First-principles data

According to HSE06, Ti2AlC MAX phase in P63/mmc has a net moment of 0.00 μB/atom.
According to r2SCAN0, trigonal Cd2 Eu1 P2 in #164 has a volume of 23.4 Å³/atom.
According to r2SCAN, cubic Co1 Fe2 Ga1 in #216 has a volume of 11.8 Å³/atom. As measured, Co1 Fe2 Ga1 (Fm-3m) has a volume of 11.99 Å³/atom (diffraction).
At the BEEF-vdW level, hexagonal C1 S1 Ti2 in #194 shows an energy of formation of -1.24 eV/atom.
At the BEEF-vdW level, tetragonal Rh2 Sn1 Ti1 in #139 shows a volume of 16.0 Å³/atom.
At the RPBE level, helvine (Be₃Mn₄Si₃O₁₂S) shows a volume of 12.9 Å³/atom. In the lab, it shows a volume of 12.14 Å³/atom (diffraction).
According to MS2, orthorhombic Cd1 Cs1 Se3 Tb1 in #63 has an energy of formation of -1.44 eV/atom.
At the LDA level, tetragonal Ir1 Nb1 in #123 shows a lattice constant a of 2.824 Å and a lattice constant c of 3.836 Å. Experimentally, it has a = 2.848, c = 3.863 Å (diffraction).
According to r2SCAN+D3, L12 TmPt₃ has a lattice constant a of 4.035 Å. Measurements on it find a = 4.042 Å (ordered Cu3Au type).
According to rev-vdW-DF2, KInS2 in C2/c has a volume of 28.1 Å³/atom. Experimentally, it has a volume of 27.91 Å³/atom (diffraction).
At the revPBE level, Heusler Pd₂ZrAl in #225 shows an energy of formation of -0.80 eV/atom.
At the vdW-DF3-opt2, Reuss's bound, as under hydrostatic pressure level, α-SnSe shows a bulk modulus of 31 GPa. When it is measured, the bulk modulus is 31.1 GPa (alpha-SnSe, GeS type, orthorhombic Pnma, synchrotron powder XRD in DAC).
According to r2SCAN, tetragonal ordered In₀.₅Al₀.₅P in #122 has an energy of formation of -0.57 eV/atom.
According to r2SCAN+D4, CoGa3 in P42/mnm has a net moment of 0.00 μB/atom.
At the LAK level, orthorhombic Ga1 K1 Se4 Sn1 in #23 shows a lattice constant a of 6.546 Å, a lattice constant b of 8.338 Å and a lattice constant c of 8.300 Å.
According to revPBE+D3, livingstonite HgSb₄S₈ has a calculated least direct gap of 1.16 eV.
According to BLYP, cubic perovskite BaZrO₃ (remark: without LO-TO splitting) has a top optical phonon of 456 cm-1. When it is measured, the highest zone-centre phonon is 516 cm⁻¹ (cubic perovskite, single crystal, infrared reflectivity with Kramers-Kronig analysis).
According to GLLB-SC, LiZnN in F-43m (on the r2SCAN structure) has a calculated band gap of 1.47 eV. Experimentally, LiZnN (F-43m) has a band gap of 1.91 eV (at an unstated temperature).
At the LC-ωPBE level, tetragonal Mo1 O5 V1 in #85 (using the Hubbard-U-corrected r2SCAN-rVV10 structure) shows a calculated least direct gap of 8.92 eV. Experiment gives it a band gap of 1.6 eV (photoacoustic spectroscopy).
At the vdW-DF2 level, orthorhombic Ge1 P4 Rb4 Se12 in #29 shows a lattice constant a of 14.672 Å, a lattice constant b of 7.513 Å and a lattice constant c of 25.267 Å. In the lab, Ge1 P4 Rb4 Se12 (Pca21) shows a = 14.188, b = 7.357, c = 24.291 Å (293 K, diffraction, on the paper's own axes).
According to PBEsol, Yb2Ti2O7 in Fd-3m has an elastic constant C33 of 332 GPa, an elastic constant C44 of 93.4 GPa and an elastic constant C66 of 93.4 GPa.
According to PBE, tetragonal Ba1 Cu1 F1 S1 in #129 has a volume of 19.3 Å³/atom.
According to revPBE, Al has an elastic constant C33 of 110 GPa, an elastic constant C44 of 32.5 GPa and an elastic constant C66 of 32.5 GPa. In the lab, Al (Fm-3m) shows a C44 of 28.3 GPa (fcc, single crystal).
According to G0W0@r2SCAN, In1 P1 (structure relaxed with r2SCAN+rVV10) has a calculated least direct gap of 1.45 eV. In experiments on it, the band gap is 1.35 eV (300 K).